Computed values

With PBEsol, we obtain for zircon-type dysprosium vanadate a lattice constant a of 7.126 Å, a lattice constant c of 6.242 Å, a mass per unit volume of 5.814 g/cm³, a mean NN distance of 1.808 Å and an average distance from V to its 4 nearest neighbors of 1.711 Å. As measured, it has a = 7.143, c = 6.313 Å (zircon).
With r²SCAN+D3(BJ), we obtain for tantalum diselenide in R-3m, no. 166 a lattice constant a of 3.482 Å, a lattice constant c of 19.25 Å, a mass per unit volume of 8.352 g/cm³, a mean NN distance of 2.592 Å and an average distance from Se to its 3 nearest neighbors of 2.592 Å. Experimentally, it has a = 3.428, c = 19.1 Å (3R, phase reported at Ta excess x 0.03-0.25) and a density of 8.593 g/cm³ (CdCl2 type, powder, X-ray density).
With r²SCAN+rVV10, we obtain for an atomically thin sheet of chromium sulfide chloride (parallel-stacked bilayer, Cl on top of Cl) a lattice constant a of 3.420 Å, a mean NN distance of 2.379 Å, a geometric thickness (center to center of the outermost atoms) of 8.594 Å and a center-to-center interlayer distance of 5.860 Å.
Calculations on Mo2IrCo in P4/mmm, no. 123 with r2SCAN yield a lattice constant a of 3.797 Å, a lattice constant c of 3.836 Å, a mass per unit volume of 13.30 g/cm³, a mean NN distance of 2.685 Å and an average distance from Mo to its 12 nearest neighbors of 2.694 Å.
With r²SCAN+D3(BJ), we obtain for an atomically thin sheet of Co2AsTe2 (parallel-stacked bilayer, Te on top of Te) a lattice constant a of 3.588 Å, a mean NN distance of 2.451 Å, a geometric thickness (center to center of the outermost atoms) of 14.70 Å and a center-to-center interlayer distance of 9.383 Å.
With r2SCAN, we obtain for A15 Nb3Si a lattice constant a of 5.095 Å, a mass per unit volume of 7.703 g/cm³, a mean NN distance of 2.623 Å and an average distance from Nb to its 14 nearest neighbors of 2.961 Å. As measured, it has a = 5.091 Å (A15). As measured, Nb3Si (Ti3P type, P42/n) has a density of 7.52 g/cm³ (from lattice parameters).
With PBEsol, we obtain for ScIr3B2 in P6/mmm, no. 191 a lattice constant a of 5.378 Å, a lattice constant c of 3.062 Å, a mass per unit volume of 13.93 g/cm³, a mean NN distance of 2.327 Å and an average distance from Ir to its 4 nearest neighbors of 2.180 Å.
Calculations on Ti3Si in Pmmn with r2SCAN yield a lattice constant a of 4.478 Å, a b-axis length of 5.400 Å, a lattice constant c of 5.117 Å, a mass per unit volume of 4.609 g/cm³, a mean NN distance of 2.682 Å and an average distance from Ti to its 12 nearest neighbors of 2.811 Å.
With r2SCAN, we obtain for PdNiIn2Bi in P3m1, no. 156 a lattice constant a of 4.486 Å, a lattice constant c of 5.929 Å, a mass per unit volume of 9.701 g/cm³, a mean NN distance of 2.770 Å and an average distance from Ni to its 11 nearest neighbors of 2.923 Å.
With HSE06, we obtain for GeHfO3 in R3m a lattice constant a of 5.753 Å, a lattice constant c of 7.287 Å, a mass per unit volume of 7.136 g/cm³, a mean NN distance of 1.978 Å and an average distance from Hf to its 6 nearest neighbors of 2.095 Å.
With HSE06, we obtain for ordered ZnS0.5Se0.5 in I-42d, no. 122 a lattice constant a of 5.563 Å, a lattice constant c of 11.12 Å, a mass per unit volume of 4.668 g/cm³, a mean NN distance of 2.384 Å and an average distance from Se to its 4 nearest neighbors of 2.461 Å.
With PBEsol, we obtain for zinc(II) selenide a lattice constant a of 5.638 Å, a mass per unit volume of 5.350 g/cm³, a mean NN distance of 2.441 Å and an average distance from Zn to its 4 nearest neighbors of 2.441 Å. Experiment gives it a = 5.669 Å (300 K) and a density of 5.264 g/cm³ (sphalerite).
Calculations on B1 cadmium sulphide with r2SCAN yield a lattice constant a of 5.460 Å, a mass per unit volume of 5.897 g/cm³, a mean NN distance of 2.730 Å and an average distance from Cd to its 6 nearest neighbors of 2.730 Å. In experiments on it, a = 5.464 Å (powder). In experiments on CdS (greenockite, P63mc), the density is 4.9 g/cm³ (298 K).
Calculations on full-Heusler Co2FeAl with PBEsol yield a lattice constant a of 5.624 Å, a mass per unit volume of 7.494 g/cm³, a mean NN distance of 2.435 Å and an average distance from Al to its 8 nearest neighbors of 2.435 Å. In experiments on it, a = 5.73 Å (298 K).
With r2SCAN, we obtain for CsAg2BrCl2 in Cmcm, no. 63 a lattice constant a of 9.865 Å, a b-axis length of 13.47 Å, a lattice constant c of 5.770 Å, a mass per unit volume of 4.325 g/cm³, a mean NN distance of 2.771 Å and an average distance from Cl to its 2 nearest neighbors of 2.539 Å.
Calculations on hexagonal gadolinia in P-3m1, no. 164 with PBEsol yield a lattice constant a of 3.705 Å, a lattice constant c of 5.834 Å, a mass per unit volume of 8.677 g/cm³, a mean NN distance of 2.299 Å and an average distance from Gd to its 7 nearest neighbors of 2.393 Å. When Gd2O3 (body-centred cubic, Ia-3) is measured, the density is 7.407 g/cm³ (288 K).
Calculations on A15 triniobium aluminide with r2SCAN yield a lattice constant a of 5.180 Å, a mass per unit volume of 7.305 g/cm³, a mean NN distance of 2.666 Å and an average distance from Al to its 12 nearest neighbors of 2.896 Å. When Nb3Al (Pm-3n) is measured, a = 5.182 Å (polycrystal, X-ray diffraction) and the density is 7.2 g/cm³.
Calculations on quicklime with r2SCAN yield a lattice constant a of 4.809 Å, a mass per unit volume of 3.349 g/cm³, a mean NN distance of 2.405 Å and an average distance from Ca to its 6 nearest neighbors of 2.405 Å. In experiments on it, a = 4.81 Å (cubic, powder, 298 K, X-ray diffraction) and the density is 3.345 g/cm³ (lime, periclase group).
Calculations on hexagonal tantalum diboride with r2SCAN yield a lattice constant a of 3.091 Å, a lattice constant c of 3.304 Å, a mass per unit volume of 12.30 g/cm³, a mean NN distance of 2.000 Å and an average distance from Ta to its 12 nearest neighbors of 2.432 Å. In experiments on it, a = 3.078 Å (hexagonal) and the density is 12.58 g/cm³.